DFT results

formula	symmetry	system	lab value	method	remark	computed E_g (direct) [eV]
barium calcium oxide (BaCa3O4)	Cmmm	fixed BaSr3O4 cell	-	DFT-PBEsol	-	2.903
HfSn3S3Se5	P3m1	+1.5% [11-20] uniaxial strain	-	LDA (VWN)	-	0.775
BiSeBr	P21/m	fixed BiTeBr cell	BiSeBr (Pnma): smallest direct gap 1.54 eV (film, room-temperature photoluminescence peak)	evGW0@r2SCAN	-	2.783
gallium silicide (Ga6Si5)	R-3c	-	-	DFT (LDA)	doubtful: the result may owe much to the strain of another method's geometry	0.250
yttrium telluride (Y2Te3)	R-3c	-	-	DFT-HSE06	-	2.038
MgGeN2	P3m1	-	MgGeN2 (Pna21): band gap 4.28 eV (film, optical transmittance)	PBE0	-	2.180
strontium molybdenum oxide (SrMoO4)	P4/nbm	-	-	DFT-r2SCAN	-	3.599
Be2SSe	I-42d	[100] axis strained by +1.6%, remaining dimensions unchanged	-	vdW-DF3-opt1	-	2.797
BiInS3	Cmc21	-	BiInS3 (Pnma): band gap 1.3 eV (film, 500 nm, optical absorption)	rVV10	-	1.443
In4PAsSb2	I-4	-	-	r2SCAN+D3(BJ)	-	0.203
Hg2SnGeP4	I-4	-	-	LAK	-	0.293
sodium gold chloride (Na4AuCl3)	Pm-3m	-	-	DFT-HSE06	-	4.201